First-principles data

- HfCoSi (space group F-43m): DFT-PBEsol lattice constant a 5.718 Å, density 9.431 g/cm³, mean distance to the nearest neighbour 2.476 Å, shortest distance between two atoms 2.476 Å
- Sr2ZrSnO6 (space group P4/mbm): DFT-PBE lattice constant a 5.791 Å, lattice constant c 8.317 Å, density 5.729 g/cm³, mean distance to the nearest neighbour 2.191 Å, mean distance from Sn to its 6 nearest neighbours 2.087 Å
- Sn2Si3Ge5 (space group Cm), point defect In_Sn (site 2 of 2), 1 in 6: DFT-PBE lattice constant a 7.119 Å, lattice constant b 4.111 Å, lattice constant c 17.23 Å, mean distance from the doped site to its 4 nearest neighbours 2.648 Å, change in volume per atom -0.329 %
- SnPt2Se6 (space group P-3m1), Sb substituting for Se (site 2 of 3), 16.7% Sb: r²SCAN+D3(BJ) lattice constant a 3.733 Å, lattice constant c 17.61 Å, mean distance from the doped site to its 3 nearest neighbours 3.019 Å, change in volume per atom 3.706 %
- MoCo2B4, (001) surface slab, about 12 Å thick: DFT-PBEsol lattice constant a 3.007 Å, lattice constant b 3.031 Å, mean distance to the nearest neighbour 1.922 Å, height between the outermost atoms 10.58 Å
- AuBr (space group P42/ncm), under +1.2% of biaxial strain in the (001) plane: PBE+D3(BJ) lattice constant a 4.256 Å, lattice constant c 12.15 Å [measured: unstrained AuBr (P42/ncm): a = 4.296, c = 12.146 Å (diffraction)]
- Al6Sb5As (space group Pm): DFT-PBEsol lattice constant a 7.452 Å, lattice constant b 4.309 Å, lattice constant c 10.53 Å
- Sn3Si5Ge8 (space group Pmm2), vanadium incorporated on the silicon sublattice (site 3 of 4), 1 in 10: DFT-PBE lattice constant a 4.112 Å, lattice constant b 8.179 Å, lattice constant c 11.84 Å, mean distance from the doped site to its 4 nearest neighbours 2.476 Å, change in volume per atom 0.432 %
- TiTa3NbC5 (space group R3m): DFT-PBEsol lattice constant a 3.126 Å, lattice constant c 38.23 Å
- Cu2Sb (space group P4/nmm), point defect Sn_Sb, 1 in 8: DFT-PBEsol lattice constant a 3.950 Å, lattice constant c 6.062 Å, mean distance from the doped site to its 9 nearest neighbours 2.742 Å, change in volume per atom -0.191 %
- 8H-SiC, point defect N_C (site 1 of 4), 4.17% N: DFT-PBE lattice constant a 3.091 Å, lattice constant c 20.20 Å, mean distance from the doped site to its 4 nearest neighbours 1.920 Å, change in volume per atom -0.468 %
- Ag (space group Fm-3m): DFT-PBEsol lattice constant a 4.053 Å [measured: a = 4.08 Å (photographic X-ray diffraction)]
- YPbPS (space group P4/mmm): DFT-PBEsol lattice constant a 4.056 Å, lattice constant c 5.758 Å, density 6.298 g/cm³, mean distance to the nearest neighbour 2.868 Å, shortest distance between two atoms 2.868 Å
- WMoO6 (space group P4/nmm), Ta substituting for Mo, 1 in 4: DFT-r2SCAN lattice constant a 5.328 Å, lattice constant c 8.003 Å, mean distance from the doped site to its 5 nearest neighbours 1.926 Å, change in volume per atom 0.840 %
- NiTiTa2O8 (space group Imm2), Hf substituting for Ta (site 2 of 2), 1 in 6: DFT-PBE lattice constant a 6.691 Å, lattice constant b 6.717 Å, lattice constant c 6.070 Å, mean distance from the doped site to its 6 nearest neighbours 2.083 Å, change in volume per atom 0.239 %
- M'-LuTaO4 (space group P2/c): DFT-PBEsol lattice constant a 5.057 Å, lattice constant b 5.386 Å, lattice constant c 5.231 Å, density 9.850 g/cm³, mean distance to the nearest neighbour 1.971 Å, β of the conventional cell 96.40 ° [measured: a = 5.237, b = 5.424, c = 5.058 Å (M'-type fergusonite, P2/a, ceramic, P2/a setting, powder XRD, on the paper's own axes); LuTaO4 (phase not stated): density = 9.75 g/cm³]
- GaAlAsSb (space group Pmm2): DFT-PBEsol lattice constant a 4.177 Å, lattice constant b 4.178 Å, lattice constant c 5.912 Å, density 4.722 g/cm³, mean distance to the nearest neighbour 2.526 Å, mean distance from Ga to its 4 nearest neighbours 2.558 Å
- SnSiGe2 (space group P3m1), point defect Ga_Sn, 1 in 9: DFT (LDA) lattice constant a 4.053 Å, lattice constant c 6.731 Å, mean distance from the doped site to its 4 nearest neighbours 2.392 Å, change in volume per atom -1.528 %
- CaZrSi2, (010) film, about 8 Å thick (on the ordered crystal's own axes): DFT-PBE lattice constant a 3.757 Å, lattice constant b 10.45 Å, mean distance to the nearest neighbour 2.640 Å, height between the outermost atoms 6.842 Å
- Co2GeSi (space group P2_1): DFT-r2SCAN lattice constant a 4.477 Å, lattice constant b 4.478 Å, lattice constant c 4.490 Å, density 8.065 g/cm³, mean distance to the nearest neighbour 2.319 Å, β of the conventional cell 90.55 °
- KPt2S3 (space group R-3m): DFT-r2SCAN lattice constant a 7.089 Å, lattice constant c 19.19 Å [measured: a = 7.01, c = 19.14 Å (rhombohedral R-3m, hexagonal axes, single crystal, X-ray diffraction)]
- CrBO3 (space group R-3c), Cl substituting for O, 8.33% Cl: DFT-PBEsol lattice constant a 4.680 Å, lattice constant c 14.77 Å, mean distance from the doped site to its nearest neighbour 1.832 Å, change in volume per atom 9.045 %
- Bi2Sb4Se2Te7 (space group Cm): PBE+D3(BJ) lattice constant a 22.11 Å, lattice constant b 4.255 Å, lattice constant c 10.19 Å, density 6.975 g/cm³, mean distance to the nearest neighbour 2.984 Å, β of the conventional cell 103.8 °
- Ta3CN2 (space group Amm2): DFT-PBEsol lattice constant a 2.911 Å, lattice constant b 9.155 Å, lattice constant c 5.171 Å, density 14.04 g/cm³, mean distance to the nearest neighbour 2.087 Å, shortest distance between two atoms 2.036 Å